Computed values

PtV$_{7}$ [I4/mmm]; MEAM (force field); mean atomic volume 14.0 Å³/atom
Co$_{3}$Ru$_{2}$(100) [C2/m], 10.9 Å thin film; HSE; magnetization M 1.88 μ_B/atom
barium indate [C2/m]; HISS; calculated direct gap E$_{g}$,dir 4.205 eV; orientationally averaged effective hole mass (harmonic average) 1.360 m_e; vs measured: Ba2In2O5 (Ima2): optical gap = 2.94 eV (at an unstated temperature, by diffuse reflectance spectroscopy, on a polycrystal)
C40 chromium disilicide [P6$_{2}$22], Te incorporated on the Si sublattice, 1 in every 18 substituted; r²SCAN+rVV10 (remark: doubtful: it includes the strain energy of another functional's geometry); energy of substitution 4.77 eV
Cu2HgBr3I [P1], Se substituting for I, 1 in 5; DD-RSH-CAM; total magnetization of the cell 1 Bohr magnetons; maximum spin magnetic moment on a single atom 0.832 Bohr magnetons
Ta4NbC5, (001) film, about 9 Å thick; HSE; calculated band gap 0.00 eV
PdNb$_{2}$Si$_{2}$(100) [P4/mbm], 15.9 Å thin film; GGA-PBEsol; average DOS within approximately ±0.2 eV of the Fermi level 0.727 states/eV per atom
ScLuO$_{2}$ [R$\bar{3}$m]; MS-B86bl (remark: doubtful: it includes the strain energy of another functional's geometry); heat of formation -2.80 eV/atom
ZnMo$_{2}$, (10$\bar{1}$0) thin film, t$_{film}$ ≈ 12 Å, surface ∥ parent {211}_cubic, outermost Mo → W; LDA (VWN); average DOS within approximately ±0.2 eV of the Fermi level 0.755 states/eV per atom
In6N2P3As [Cm], Sb substituting for As, 1 in 4; r²SCAN; lattice parameter a 6.878 Å; cell parameter along the b axis 12.00 Å; unit cell dimension c 6.905 Å; average of the 4 shortest interatomic distances from the doping site 2.791 Å; atomic volume change ΔΩ/Ω$_{0}$ 0.816 %
SnGeSi [P$\bar{3}$m1], neutral Si antisite on the Sn site, 24 atoms per supercell; r²SCAN+SOC; average DOS within approximately ±0.4 eV of the Fermi level 0.160 states/eV per atom
LuNi, (010) film, about 8 Å thick, with La for the outermost Lu; BEEF-vdW; electron work function 3.09 eV
Au$_{2}$Mg$_{2}$Ba [I4/mmm], Ag incorporated on the Au sublattice, 1 in every 10 substituted; BLYP; average DOS within approximately ±0.4 eV of the Fermi level 0.503 states/eV per atom
CsH$_{4}$AlO$_{2}$F$_{4}$ [C2/c], neutral interstitial Al, 24 atoms per supercell; HSE12; calculated max. energy gap near E$_{F}$ 3.530 eV; calculated E$_{LUMO}$ − E$_{HOMO}$ 2.736 eV; total magnetization of the cell 1 Bohr magnetons
Zr3VTe8 [R-3m], As substituting for Te (next to 1 V and 2 Zr), 1 in 16; r²SCAN+D3(BJ); average DOS within approximately ±0.4 eV of the Fermi level 0.387 states/eV per atom; spin polarization ratio near the Fermi energy 35.23 %; total magnetization of the cell 2.487 Bohr magnetons; maximum spin magnetic moment on a single atom 1.860 Bohr magnetons
LuYCl$_{3}$F$_{3}$ [Fmm2]; GGA-PBEsol (remark: doubtful); orientationally averaged effective hole mass (harmonic average) 1.379 m_e